{"formula": "cuprostibite (Cu2Sb)", "case": "-1.5% uniaxial strain along [110]", "xc": "r2SCAN+SOC", "volume [Å³/atom]": 16.1, "experimental value": "unstrained Cu2Sb (P4/nmm): volume 16.28 Å³/atom (diffraction)"}
{"formula": "TaTi2C2Si", "sg": "P-6m2", "case": "+1.6% uniaxial strain along [11-20]", "xc": "SevenNet-0 (machine-learned potential)", "volume [Å³/atom]": 12.5}
{"formula": "lutetium aluminum oxide LuAlO3", "sg": "C2/m", "xc": "PBE", "volume [Å³/atom]": 11.7}
{"formula": "cerium yttrium cobalt boride CeYCo6B4", "sg": "P6/mmm", "case": "-3% biaxial strain in the (0001) plane", "xc": "r2SCAN", "volume [Å³/atom]": 10.4}